{"compound": "MgGa2SnN4", "space_group": "Pmm2", "system": "on the lattice of MgSc2SnN4", "method": "optB88-vdW", "remark": "doubtful: the gap is so narrow that the bands may be crossed or inverted", "computed band gap [eV]": 0.11}
{"compound": "LaCa3Se4", "space_group": "Cmmm", "method": "GGA-PBEsol", "computed band gap [eV]": 0.00}
{"compound": "PbMgP2", "space_group": "I-42d", "system": "+1.6% strain applied along the [001] axis", "method": "HSE", "computed band gap [eV]": 1.12}
{"compound": "GeP2O6F2", "space_group": "P-3", "system": "cell parameters taken from SnP2O6F2", "method": "HSE06+D3(BJ)", "computed band gap [eV]": 6.72}
{"compound": "α-As2Te3", "space_group": "C2/m", "system": "+3% uniaxial strain along [001], other dimensions held", "method": "HSE06+D3(BJ)", "computed band gap [eV]": 0.75, "measured": "unstrained As2Te3 (C2/m): band gap 1.0 eV (298 K)"}
{"compound": "silver dicyanamide (AgC2N3)", "space_group": "Pnma", "method": "HSE12s", "computed band gap [eV]": 4.94}
{"compound": "MoNb11", "space_group": "Immm", "method": "HSE", "computed band gap [eV]": 0.00}
{"compound": "CeNF", "space_group": "R-3m", "system": "under +5.4% shear between [1-100] and [0001]", "method": "revM06", "computed band gap [eV]": 4.26}
{"compound": "Ni8N", "space_group": "Fm-3m", "system": "antiferromagnetic order between adjacent (111) planes", "method": "r²SCAN", "computed band gap [eV]": 0.00}
{"compound": "L10 NiFe", "space_group": "P4/mmm", "system": "+6.75% shear strain between [001] and [110]", "method": "HSE", "computed band gap [eV]": 0.00}
{"compound": "Zn2Ni6N", "space_group": "P4/mmm", "method": "DFT-LDA", "computed band gap [eV]": 0.00}
{"compound": "Zr2HfS5Te", "space_group": "P1", "system": "biaxial ε∥ = +2%, (001) plane", "method": "LC-ωPBE", "computed band gap [eV]": 6.21}
{"compound": "Sn4Cd2Se3Te3", "space_group": "P2/m", "system": "at 2 GPa", "method": "GGA-PBEsol", "computed band gap [eV]": 0.00}
{"compound": "W17O47", "space_group": "P2/m", "method": "HSE", "computed band gap [eV]": 0.00}
{"compound": "InAlCu4S6", "space_group": "Cm", "method": "HSE", "computed band gap [eV]": 0.00}
{"compound": "BaGe7P12", "space_group": "R-3", "system": "biaxial ε∥ = +1%, (0001) plane", "method": "HSE", "computed band gap [eV]": 1.61, "measured": "unstrained BaGe7P12 (R-3): band gap 1.6 eV (powder, diffuse reflectance)"}
{"compound": "HfAuSi2", "space_group": "P4/nmm", "method": "HISS", "computed band gap [eV]": 0.00}
{"compound": "KSbI4", "space_group": "C2/m", "system": "biaxial ε∥ = -0.75%, (100) plane", "method": "evGW0@r2SCAN", "remark": "doubtful: the k-points may have missed a band edge, or a crossing of bands", "computed band gap [eV]": 2.91}
{"compound": "Hg2Cd2S3Se", "space_group": "Pm", "system": "biaxial ε∥ = -0.75%, (010) plane", "method": "r²SCAN", "computed band gap [eV]": 0.41}
{"compound": "Ni2Cu3", "space_group": "Immm", "system": "-1% biaxial strain in the (100) plane", "method": "HISS", "computed band gap [eV]": 0.00}
{"compound": "U2SbN2", "space_group": "P-3m1", "method": "HSE12", "computed band gap [eV]": 0.00}
{"compound": "Al5Rh2Ti", "space_group": "Cm", "system": "-1.6% strain applied along the [001] axis", "method": "HSE03+SOC", "computed band gap [eV]": 0.00}
{"compound": "Al2InN2Sb", "space_group": "P3m1", "method": "MS-B86bl", "computed band gap [eV]": 0.00}
{"compound": "Al2MgGeO6", "space_group": "P-3m1", "method": "B3PW91", "computed band gap [eV]": 1.84}